Computed values

## CrVZr$_{2}$ in #166, with the lattice vectors of Zr$_{2}$VMo
HSE06 results
calculated band gap: 0.0 eV

## AsBaCdH in #129
PET-MAD-S 1.6 (machine-learned potential) results
bulk modulus: 37 GPa

## Rb2ZrBr5I in I4mm
PBEsol results
formation energy: -1.7 eV/atom

## Mo$_{2}$SSe$_{2}$Te in #6
HSE06+D3 results
calculated band gap: 1.3 eV

## Ce2Zn2Al4SiGe in Amm2
PBEsol+SOC results
density of states within about 0.2 eV of the Fermi level: 1.612 states/eV per atom
largest spin moment on one atom: 0.304 μB
largest orbital moment on one atom, in size: 0.253 μB

## rhombohedral barium bismuthate
vdW-DF2 results
formation energy: -2.1 eV/atom

## InY$_{2}$Zn in #225, (110) in-plane biaxial strain of +1.5%
HSE06 results
volume: 25 Å³/atom

## Al$_{2}$C$_{4}$MoTi$_{5}$ in #164
r2SCAN+rVV10 results
volume: 13 Å³/atom

## Y3SiC in Pm-3m
LDA results
density of states within about 0.2 eV of the Fermi level: 0.395 states/eV per atom

## AgInPdPt in #47
HSEsol results
density of states within about 0.2 eV of the Fermi level: 0.175 states/eV per atom
mean Fermi velocity: 7.128 10⁵ m/s

## CsNaHgSe2 in I-4m2
MS1 results
calculated smallest direct gap: 0.907 eV

## Li$_{2}$NaP$_{2}$Sc in #164
PET-OMat-S+D3(BJ) (machine-learned potential) results
shear modulus (Hill average): 51.41 GPa
Young's modulus (Hill average): 116.3 GPa
elastic constant C11: 150.6 GPa
elastic constant C12: 26.66 GPa
elastic constant C13: 25.41 GPa
elastic constant C33: 60.30 GPa

## AlB$_{3}$N$_{4}$ in #6, uniaxially strained by -0.5% along [001]
r2SCAN+rVV10 results
volume: 8 Å³/atom

## MnFePd in I4mm
PBEsol results
remark: not the ground state
density: 9.025 g/cm³
mean distance to the nearest neighbour: 2.595 Å
lattice constant a: 2.739 Å
lattice constant c: 10.65 Å
mean distance from the Pd site to its 12 nearest neighbours: 2.682 Å

## anti-NiAs-type niobium nitride
PET-OMAD-S (machine-learned potential) results
elastic constant C44: 187.5 GPa
Poisson's ratio (Hill average): 0.256
longitudinal speed of sound in a polycrystal: 7.846 km/s
transverse speed of sound in a polycrystal: 4.495 km/s
elastic Debye temperature: 680.0 K
lab value: NbN (hexagonal epsilon-NbN, P63/mmc): Poisson's ratio = 0.272 (ceramic, 300 K, ultrasonic interferometry), longitudinal speed of sound = 8.77 km/s (ceramic, 300 K, ultrasonic interferometry), transverse speed of sound = 4.91 km/s (ceramic, 300 K, ultrasonic interferometry), Debye temperature = 738 K (ceramic, 300 K, from elastic constants, ultrasonic interferometry)

## ScGe (scandium monogermanide) in #63, (001) in-plane biaxial strain of +0.8%
r2SCAN results
lowest optical phonon at the zone centre (negative if imaginary): 112.8 cm⁻¹